| formula | space group | case | experiment | theory | result |
|---|---|---|---|---|---|
| Ti3HfCN3 | P4/mmm, tetragonal | - | - | DFT (PBEsol) | elastic stiffness coefficient c33 551.5 GPa; elastic stiffness coefficient c44 171.6 GPa; Poisson's ratio (Voigt–Reuss–Hill average) 0.218; polycrystalline longitudinal sound velocity 8.371 km s⁻¹; transverse sound velocity vt of the polycrystalline aggregate 5.026 km s⁻¹; elastic-constant Debye temperature TD 766.4 K |
| La2Zr2O7 | C2/m, monoclinic | - | La2Zr2O7 (Fd-3m): formation enthalpy = -4102 kJ/mol (powder, 298 K, high-temperature oxide melt drop solution calorimetry) | r2SCAN meta-GGA | E_f -3.71 eV per atom |
| Sr2Ag | Pnnm, orthorhombic | under 2 GPa | - | HSE06 hybrid DFT | min. optical phonon freq. at Γ (imag. as negative) 34.45 cm-1 |
| Zn2SnSiN4 | Pm, monoclinic | - | - | DFT (PBEsol) | V/N 12.0 Å^3/atom |
| ordered InP0.25As0.75 | Pm, monoclinic | - | - | HSE06 hybrid DFT | calculated smallest direct gap 0.648 eV |
| MgZn5SSe5 | Pm, monoclinic | - | - | MACE-MPA-0+D3(BJ) (machine-learned potential) | bulk modulus B0 64 GPa |
| Fr2NaBiH2F4 | I4/mmm, tetragonal | - | - | r2SCAN meta-GGA | E_f -1.86 eV per atom |
| Cu7Te | Fm-3m, cubic | - | - | vdW-DF3-opt1 | E_f 0.19 eV per atom |